Compound  Space group  Method  Result  experiment
monoclinic MoCrAl<sub>3</sub>Si  P2/c  DFT (r2SCAN)  calculated density 4.92 g/cc; energy relative to the most stable decomposition products 95 meV per atom; E<sub>coh</sub> per atom 4.33 eV/atom; D(E<sub>F</sub>) 0.28 per eV per atom  -
Tc2CoRu  Pmmn  DFT (r2SCAN)  atomic volume 12.9 A^3/atom  -
tetragonal InAl<sub>4</sub>N<sub>5</sub>  I-4  hybrid DFT (HSE06)  calculated E<sub>gap</sub> 4.11 eV  Al0.8In0.2N (alloy, P63mc): band gap = 4.44 eV (film, in the basal plane, 300 K, spectroscopic ellipsometry)
tetragonal TiTaO<sub>4</sub>  I4<sub>1</sub>md  DFT (r2SCAN)  magnetization M 0.00 μB per atom  -